| Compound | Space group | System | Theory | Remark | Result | experiment |
|---|---|---|---|---|---|---|
| SrAg2IrF8 | P2/m | - | SevenNet-l3i5 (machine-learned potential) | doubtful: it relaxed to a cell whose proportions differ from the given one's by over 8% | bulk modulus B 25 GPa | - |
| bismuthinite (bismuth sulfide) | #62 | +1.5% isotropic strain within the (100) plane | PET-OMAD-S+D3(BJ) (machine-learned potential) | - | cell volume per atom 23.3 Å³/atom | unstrained Bi2S3 (Pnma): volume 25.35 Å³/atom (diffraction) |
| MgMnTeO6 | P312 | - | HSE06+BSE | not the ground state | binding energy Eb of the lowest-energy direct exciton 1.683 eV; energy of the first bright exciton 3.433 eV | - |
| Al2YInN4 | #156 | -3% isotropic strain within the (0001) plane | evGW@r²SCAN | - | calculated minimum vertical band gap 2.599 eV | - |